Calculated properties

In the lab, HgGa2S4 (I-4) shows a smallest direct gap of 2.84 eV, a band gap of 2.84 eV and a density of 5 g/cm³ (defect chalcopyrite). When HgGa₂S₄ in I-4, tetragonal is calculated with HSE06+D3, the calculated least direct gap is 2.79 eV, the calculated band gap with spin-orbit coupling is 2.76 eV, the density is 5.10 g/cm³ and the energy above competing phases is -36 meV/atom.

When BiAlTeO₆ in P312, trigonal is calculated with HSE06, the calculated least direct gap is 4.01 eV.

When TmWN₃ in C2/c, monoclinic is calculated with HSE06 (remark: 4f levels left out), the calculated least direct gap is 3.40 eV and the calculated band gap with spin-orbit coupling is 3.21 eV.

When Sr2CoTaO6 in Fm-3m is calculated with r²SCAN, the calculated least direct gap is 1.70 eV.

We ran HSE06 on AlCrO₃ in R-3, rhombohedral and found that its calculated least direct gap is 5.40 eV, its density is 4.66 g/cm³ and its energy above competing phases is 11 meV/atom.

We ran HSE06 on Na₂SO₄ in Fddd, orthorhombic and found that its calculated least direct gap is 7.29 eV.

We ran HSE06 on SrGa₁₂O₁₉ in P6₃mc, hexagonal and found that its calculated least direct gap is 4.02 eV, its calculated band gap with spin-orbit coupling is 4.02 eV, its density is 6.13 g/cm³ and its energy above competing phases is 15 meV/atom.

When SrLaGaZrO₆ in P2₁, monoclinic is calculated with HSEsol, the calculated least direct gap is 6.31 eV, the calculated band gap with spin-orbit coupling is 6.30 eV, the density is 6.45 g/cm³ and the energy above competing phases is 20 meV/atom.